formula	symmetry	case	method	remark	result	observed
ZnIn2Te4	I-4	temperature: 300	Boltzmann equation in PBEsol	-	mean lattice thermal conductivity at 300 K by the Boltzmann equation in PBEsol 2.69 W/(m K); lattice thermal conductivity in its worst direction at 300 K by the Boltzmann equation in PBEsol 2.51 W/(m K); ratio of the best direction's lattice thermal conductivity to the worst's at 300 K by the Boltzmann equation in PBEsol 1.11; mean width of the phonons, as a share of their frequency, at 300 K by the Boltzmann equation in PBEsol 1.20 %; share of the lattice thermal conductivity that is tunnelling between modes at 300 K by the Boltzmann equation in PBEsol 2.00 %	thermal conductivity 2.1 W/(m K) (300 K)
La3Nb8O24	C2/m	-	r2SCAN	-	bulk modulus 193 GPa	-
K2ZnTiO4	Pca21, no. 29	-	HSE06	-	energy of formation -2.26 eV per atom	-
Li2CaCeF8	I-4	-	r2SCAN+rVV10	-	bulk modulus 77 GPa	-
HfAsTe	Immm, no. 71	-	HSE06	-	calculated band gap 0.00 eV	-
MnIrO4	I41md, no. 109	temperature: 300, mass of: Ir, mass: 54.9	Boltzmann equation in r2SCAN, with Ir's mass set to 54.9	-	mean width of the phonons, as a share of their frequency, at 300 K by the Boltzmann equation in r2SCAN, with one element's mass changed 0.55 %; share of the lattice thermal conductivity that is tunnelling between modes at 300 K by the Boltzmann equation in r2SCAN, with one element's mass changed 0.89 %; share of the heat-carrying phonons' scattering that is by four-phonon collisions at 300 K by the Boltzmann equation in r2SCAN, with one element's mass changed 2.2 %; free path beyond which half of the heat is carried at 300 K by the Boltzmann equation in r2SCAN, with one element's mass changed 114.1 nm	-
cubic InP	F-43m, no. 216	-	r2SCAN+rVV10 with independent particles and HSE06's gap, at long wavelengths	-	long-wave birefringence by independent particles 0.000; long-wave refractive index by independent particles 3.02	refractive index 3.45 (at 918 nm)
AlB2-type TaB2	P6/mmm	-	revTPSS	-	volume 9.0 Å³ per atom	volume 8.81 Å³/atom (diffraction)
Cu2HgSiTe2Se2	Fmm2	-	HSE06	-	calculated band gap 0.72 eV	-
Ba3In2O5Cl2	I4/mmm	-	r2SCAN+rVV10	-	bulk modulus 80 GPa	-
MnTi2O2(PO4)2	P21/c, no. 14	temperature: 300, grain: 20, mass of: Mn, mass: 24.3	Boltzmann equation in r2SCAN+U, with Mn's mass set to 24.3	without scattering by spins	lattice thermal conductivity along b at 300 K by the Boltzmann equation in r2SCAN+U, with one element's mass changed 4.09 W/(m K); lattice thermal conductivity along c at 300 K by the Boltzmann equation in r2SCAN+U, with one element's mass changed 4.37 W/(m K); mean lattice thermal conductivity in grains of 20 nm at 300 K by the Boltzmann equation in r2SCAN+U, with one element's mass changed 2.52 W/(m K)	-
α-BaAlF5	-	-	r2SCAN	-	bulk modulus 46 GPa	-
La4OsSi	P21/m, no. 11	-	r2SCAN	-	volume 28.9 Å³ per atom	-
Hf2Zn	I4/mmm, no. 139	-	r2SCAN, for the best-conducting or the mean polarisation	above a zero of ε1 at 1.20 eV that is too damped to count	energy of the lowest plasmon for the best-conducting or the mean polarisation 15.47 eV	-
Nb4AlC3	P63/mmc, no. 194	-	r2SCAN	-	density 6.95 g/cm³; energy above competing phases 11 meV/atom; cohesive energy 7.16 eV/atom; states at Fermi level 0.28 per eV per atom	density 6.98 g/cm³
La2YO3	P-3m1, no. 164	-	r2SCAN	-	phonon-limited resistivity at 300 K along the best direction in r2SCAN, with any correction for spin-orbit coupling 48.72 μΩ cm	-
Ca2Ni3O8	C2/m, no. 12	-	an optimally tuned hybrid (PBE-based)	-	calculated excess of the least direct gap over the band gap, by the optimally tuned hybrid 0.23 eV; tuned share of exact exchange at short range 14.8 %; spread of the Wannier function that it's tuned on 0.95 Å²	-
YNi4B	P6/mmm, no. 191	-	r2SCAN	-	energy of formation -0.46 eV per atom	-
Li4Al3Cr3Sb2O16	Cm, no. 8	-	r2SCAN+U	-	volume 9.7 Å³ per atom	-
InAlSe3	P61, no. 169	(10-10) facet	r2SCAN+rVV10	-	surface energy 0.54 J/m²	-
TlCrTeO6	P-31c	-	r2SCAN+U	-	largest atomic moment 2.39 μB; magnetisation 0.00 T; lead of parallel spins over the best other order -8 meV per magnetic atom	-
polar orthorhombic HfO2	Pca21, no. 29	-	HSE06	-	calculated least direct gap 6.34 eV	HfO2 (phase not stated): smallest direct gap 5.9 eV
TiSnTe4	Cmc21	(041) surface	r2SCAN+rVV10	may be polar	surface energy 0.29 J/m²	-
Nd2MgO4	Pnma, no. 62	-	r2SCAN	-	density 6.26 g/cm³; energy above competing phases 232 meV/atom	-
Sr(N3)2	Fddd, no. 70	-	r2SCAN with independent particles and HSE06's gap, at long wavelengths	-	long-wave birefringence by independent particles 0.602; long-wave refractive index by independent particles 1.84	-
CaHo2ZrN4	Fmm2	(101) surface	r2SCAN	-	surface energy 1.11 J/m²	-
CsNbTe3	P63mc	-	r2SCAN with spin-orbit coupling	-	mean spin splitting at the Fermi level in r2SCAN 27 meV	-
Y4Ni2InSi4	C2/m, no. 12	-	r2SCAN	-	energy of formation -0.85 eV per atom	-
InZr3N2	P63/mmc, no. 194	gap: HSE06, wavelength: 193, period: 100, width: 30, height: 150	PBEsol, with independent particles	-	film's refractive index n at 193 nm 1.97; film's extinction coefficient k at 193 nm 2.00	-
monoclinic Y2O3	C2/m	-	PBE0	-	volume 13.7 Å³ per atom	Y2O3 (Ia-3): volume 14.81 Å³/atom (diffraction)
BiAlTeO6	P-31c, no. 163	-	r2SCAN+rVV10	-	net moment 0.00 μB per atom	-
Bi3TaO8	Pc, no. 7	-	r2SCAN+rVV10	-	volume 14.0 Å³ per atom	-